Simulation summary

Al4NP2As (Pm)
functional: DFT-LDA
computed energy gap: 0.00 eV

Li2YAlO4 (#121)
functional: TASK
computed energy gap: 6.90 eV

Ta2C (#162)
functional: SG4
computed energy gap: 0.00 eV
observed: Ta2C (hexagonal): band gap = 0 eV (metallic, no gap)

Ga2Se3 (#44), fixed Ga2S3 cell
functional: DFT-LDA
computed energy gap: 0.59 eV
observed: unstrained Ga2Se3 (β, Cc): band gap = 1.96 eV (300 K, indirect, electroabsorption)

Na3MoO3F3 (R3), -4.5% biaxial strain in the (0001) plane
functional: r2SCAN0
computed energy gap: 6.65 eV

SrZnO2 (#166)
functional: WC
computed energy gap: 2.18 eV
observed: SrZnO2 (Pnma): band gap = 3.95 eV (nanostructure, optical absorption edge)

ordered HgSi0.25Ge0.75Te (#156)
functional: HSE06 hybrid DFT
computed energy gap: 0.00 eV

Na2PbGeSe4 (#8)
functional: HLE17
computed energy gap: 1.91 eV

TiNbVN3 (#8)
functional: HSE06 hybrid DFT
computed energy gap: 0.00 eV

Nb6C3N2 (#12)
functional: HSE06 hybrid DFT
computed energy gap: 0.00 eV

SrAs2S4 (#1)
functional: MS-PBEl
computed energy gap: 1.83 eV

Zr3Ti3Al2Si (#189), fixed Zr3Ti3Sn2Si cell
functional: r2SCAN meta-GGA
computed energy gap: 0.00 eV

SrMgSbH (#156)
functional: HSE06 hybrid DFT
computed energy gap: 2.05 eV

RbK3Na2As2 (P3m1), -2% uniaxial strain along [11-20]
functional: HSE06 hybrid DFT
computed energy gap: 0.67 eV

ordered ZnS0.2Te0.8 (#160), under +3.38% shear between [11-20] and [0001]
functional: HSE06 hybrid DFT
computed energy gap: 1.45 eV

VInSbF6 (P3)
functional: HSE06 hybrid DFT
remark: doubtful: it relaxed to a cell whose proportions differ from the given one's by over 8%
computed energy gap: 2.86 eV

NbAlN2 (#141)
functional: HSE06 hybrid DFT
computed energy gap: 0.00 eV

MgZnO2 (C2/c)
functional: DD-RSH-CAM
computed energy gap: 5.29 eV
observed: Mg0.5Zn0.5O (alloy): band gap = 4.5 eV (film)

rock-salt AlSb (Fm-3m)
functional: HSE03
computed energy gap: 0.00 eV
observed: AlSb (zincblende, F-43m): band gap = 1.58 eV (300 K)

Zr2Co (I4/mcm)
functional: PBEsol+DMFT
computed energy gap: 0.00 eV
observed: band gap = 0 eV (a metal, no gap)

BeZn2STe2 (#186), biaxially strained by +1.5% in the (11-20) plane
functional: HSE12s
computed energy gap: 1.38 eV

YGe2 (#191)
functional: r2SCAN meta-GGA
computed energy gap: 0.00 eV
observed: YGe2 (phase not stated): band gap = 0 eV (a metal, no gap)

Sn2O3 (#12), +2% (001) biaxial strain, out-of-plane dimension fixed
functional: GW (G₀W₀@PBEsol)
computed energy gap: 2.28 eV

Na2LiCe3S6 (C2/m)
functional: HSE03
computed energy gap: 2.04 eV